{"compound": "Ta2VN3", "space_group": "P-6, #174", "method": "MACE-MPA-0 (machine-learned potential)", "remark": "without LO-TO splitting", "highest-frequency Γ mode without LO–TO splitting [cm-1]": 479}
{"compound": "GaAlSe3", "space_group": "C2/m, #12", "method": "SevenNet-0 (machine-learned potential)", "volume per atom [Å^3/atom]": 23.1}
{"compound": "NaMgSb", "space_group": "P4/nmm, #129", "experiment": "volume = 27.57 Å³/atom (diffraction)", "method": "MS2", "volume per atom [Å^3/atom]": 27.1}
{"compound": "NaNbSeS", "space_group": "P-6m2, #187", "system": "-0.75% uniaxial strain along [0001]", "method": "MACE-MPA-0 (machine-learned potential)", "volume per atom [Å^3/atom]": 19.5}
{"compound": "CaMnF4", "space_group": "I4/mcm, #140", "system": "-1.2% biaxial strain in the (001) plane", "method": "SevenNet-l3i5 (machine-learned potential)", "lowest optical phonon frequency at Γ (imaginary shown as negative) [cm-1]": -80.00}
{"compound": "HfWCAl", "space_group": "R3m, #160", "method": "MACE-MPA-0 (machine-learned potential)", "lowest optical phonon frequency at Γ (imaginary shown as negative) [cm-1]": 110.6}
{"compound": "HfZr2TaN4", "space_group": "P3m1", "system": "-0.5% biaxial strain in the (0001) plane", "method": "GGA-PBE", "a [angstrom]": 3.105, "length of lattice vector c [angstrom]": 22.13, "mass density [g/cc]": 10.75, "mean nearest-neighbour (NN) spacing [angstrom]": 2.244, "shortest bond length from N to its first coordination sphere [angstrom]": 2.220, "d_max from N to its first coordination shell [angstrom]": 2.325}
{"compound": "ordered Sc0.4In0.2Al0.4N", "space_group": "C2/c, #15", "method": "GGA-PBEsol", "volume per atom [Å^3/atom]": 10.4}
{"compound": "B20 manganese monosilicide", "system": "+1% biaxial strain in the (001) plane", "experiment": "unstrained MnSi (B20, P213): ordered moment = 0.4 μB (for Mn, approximate, low-temperature helical phase)", "method": "PW91", "DOS within ~0.2 eV of EF [states/eV per atom]": 0.639, "spin polarisation of the electronic states near the Fermi level [%]": -46.10, "largest local magnetic moment (spin contribution) [Bohr magnetons]": 0.954}
{"compound": "Ag2CoPb", "space_group": "Fm-3m, #225", "method": "GGA-PBEsol", "remark": "not the ground state", "DOS within ~0.2 eV of EF [states/eV per atom]": 1.328, "average Fermi velocity [10⁵ m/s]": 2.008, "spin polarisation of the electronic states near the Fermi level [%]": -78.34, "largest local magnetic moment (spin contribution) [Bohr magnetons]": 1.644}
{"compound": "LiAgPbN2", "space_group": "P-4m2, #115", "method": "PET-OMat-S (machine-learned potential)", "Voigt–Reuss–Hill shear modulus [GPa]": 15.43, "modulus of elasticity (Hill average) [GPa]": 43.10, "C11 [GPa]": 123.0, "C12 [GPa]": 71.40, "C13 [GPa]": 40.43, "C33 [GPa]": 92.79}
{"compound": "Fe6AlBiN2", "space_group": "Fm-3m, #225", "method": "PET-OMat-S (machine-learned potential)", "volume per atom [Å^3/atom]": 11.8}